| Compound | Space group | System | experimental value | Theory | Remark | Result |
|---|---|---|---|---|---|---|
| HoCo3B2 | P6/mmm | +1.5% uniaxial strain along [11-20] | - | PBEsol+SOC | - | computed bandgap energy 0.00 eV |
| BaMgTeSe | Pm, no. 6 | - | - | r²SCAN | doubtful | CBM effective mass 0.54 m_0 |
| Ti$_4$CuInN$_2$ | P-6m2, no. 187 | - | - | LDA | - | density of states within about 0.2 eV of the Fermi energy 0.644 states/eV per atom |
| CuIrGa$_2$ | Fm-3m, no. 225 | - | - | r2SCAN+rVV10 | doubtful: it includes the strain energy of another functional's geometry | formation energy from the elements -0.24 eV per atom |
| Rb2Na2TiSe4 | C222 | - | - | r2SCAN+D3(BJ)-ATM | - | average high-frequency dielectric constant 3.568; mean long-wavelength refractive index 1.889 |
| rock-salt ZnO | Fm-3m | +0.75% biaxial strain in the (110) plane | unstrained ZnO (P63mc): volume 11.90 Å³/atom (293 K, diffraction) | rigid-ion Morse (force field) | - | mean atomic volume 9.1 A^3/atom |
| Al$_3$InSi$_2$O$_{10}$ | Pnn2, no. 34 | - | - | SevenNet-l3i5 (machine-learned potential) | - | formation energy from the elements -2.67 eV per atom |
| Y$_2$Sc$_2$CAs$_2$ | I4/mmm, no. 139 | lattice fixed to that of Y$_2$Sc$_2$CSb$_2$ | - | HSE | - | density of states within about 0.2 eV of the Fermi energy 0.791 states/eV per atom |
| CoGe | Pnma, no. 62 | (010) biaxial strain, ε = -1% | - | r²SCAN | - | distance from Co to its farthest first-shell neighbor 2.435 Å; (010) out-of-plane strain 1.689 % |
| In$_5$NAs$_3$Sb | R3m, no. 160 | - | - | r2SCAN+SOC | doubtful: it includes the strain energy of another functional's geometry | formation energy from the elements -0.12 eV per atom |
| LuZrN$_2$ | R-3m, no. 166 | - | - | r²SCAN | - | basal-plane resistivity due to electron-phonon scattering at 300 K 14.35 micro-ohm cm; ρ$_c$ (phonon-limited, 300 K) 14.39 micro-ohm cm; electron-phonon coupling constant λ 0.505; electron MFP at 300 K 8.054 nm |
| Mg$_3$Ti$_3$In$_2$ | Amm2, no. 38 | - | - | PET-OMat-S (machine-learned potential) | - | shear modulus (VRH average) 28.11 GPa; isotropic Young's modulus in the Voigt–Reuss–Hill (VRH) scheme 73.26 GPa; polycrystalline Poisson's ratio ν (Hill average) 0.303; isotropic aggregate V$_P$ 4.624 km/s; v$_t$ (polycrystal) 2.458 km/s; Debye temperature from elastic wave velocities 301.7 K |
| Cu$_2$ZnSnSeTe$_3$ | Cm, no. 8 | - | - | r²SCAN | - | formation energy from the elements -0.31 eV per atom |
| Mg$_3$MnSe$_2$Te$_2$ | R3m, no. 160 | - | - | GGA-PBEsol | not the ground state | net magnetization 0.62 μB/atom |
| B$_6$P | R-3m, no. 166 | P = 15 GPa | - | LDA | - | CBM effective mass 0.37 m_0 |
| SrCaAu2Ga2 | P-3m1 | - | - | HISS | - | bulk modulus 59 GPa |
| TaWMo$_2$N$_4$ | P-3m1, no. 164 | - | - | GGA-PBEsol | - | mean atomic volume 10.0 A^3/atom |
| Mo$_4$Cu | P-1, no. 2 | - | - | GGA-PBEsol | - | mean atomic volume 14.7 A^3/atom |
| In$_2$Al$_4$P$_3$Sb$_3$ | P3m1, no. 156 | - | - | GGA-PBEsol | - | shear modulus (VRH average) 28.42 GPa; isotropic Young's modulus in the Voigt–Reuss–Hill (VRH) scheme 73.37 GPa; elastic constant C$_{11}$ 98.69 GPa; elastic constant C$_{12}$ 40.07 GPa; elastic constant C$_{13}$ 32.61 GPa; elastic constant C$_{33}$ 118.4 GPa |
| GaAlNSb | Cc, no. 9 | - | - | GGA-PBEsol | - | CBM effective mass 0.08 m_0 |
| LuHfZr$_2$N | P4/mmm, no. 123 | - | - | GGA-PBEsol | - | bulk modulus 129 GPa |
| MgGa$_3$ | Pm-3m, no. 221 | - | - | AM05 | - | density of states within about 0.2 eV of the Fermi energy 0.355 states/eV per atom |
| CaMgAu$_2$ | P4/mmm, no. 123 | sheared by +1.2% between the [100] and [001] axes | - | r²SCAN | - | lowest zone-centre optic mode frequency (negative when imaginary) 59.14 cm^-1 |
| ZrIrCoAl | F-43m, no. 216 | (001) biaxial strain, ε = +1.2% | - | r²SCAN | - | net magnetization 0.25 μB/atom |
| LuAlNb2O8 | Cm | - | - | GGA-PBEsol | - | bulk modulus 159 GPa |
| Ru$_7$Al$_2$ | P-3m1, no. 164 | lattice fixed to that of Fe$_7$Al$_2$ | - | HSE03 | - | net magnetization 0.29 μB/atom |
| RuIn$_3$ | P4$_2$/mnm, no. 136 | sheared by +3.6% between the [001] and [110] axes | - | GLLB-SC | - | computed bandgap energy 0.39 eV |
| ordered Ti$_{0.2}$Zr$_{0.8}$ | I4/m, no. 87 | - | - | HSE | - | density of states within about 0.2 eV of the Fermi energy 0.998 states/eV per atom; shear modulus (VRH average) 40.90 GPa; isotropic Young's modulus in the Voigt–Reuss–Hill (VRH) scheme 107.2 GPa; elastic constant C$_{11}$ 139.2 GPa; elastic constant C$_{12}$ 60.84 GPa; elastic constant C$_{13}$ 82.02 GPa |
| KTaP2 | I-42d | - | - | r²SCAN | - | formation energy from the elements -0.42 eV per atom |
| black P | - | - | - | r2SCAN+D4+SOC | - | density of states within about 0.4 eV of the Fermi energy 0.043 states/eV per atom |
| CuHf$_2$Sb$_3$ | P-4m2, no. 115 | - | volume 22.03 Å³/atom (diffraction) | vdW-DF-cx | - | mean atomic volume 21.6 A^3/atom |
| ZrNbAl$_4$ | F-43m, no. 216 | - | - | optB86b-vdW | - | polycrystalline Poisson's ratio ν (Hill average) 0.210; isotropic aggregate V$_P$ 7.239 km/s; v$_t$ (polycrystal) 4.385 km/s; Debye temperature from elastic wave velocities 565.0 K |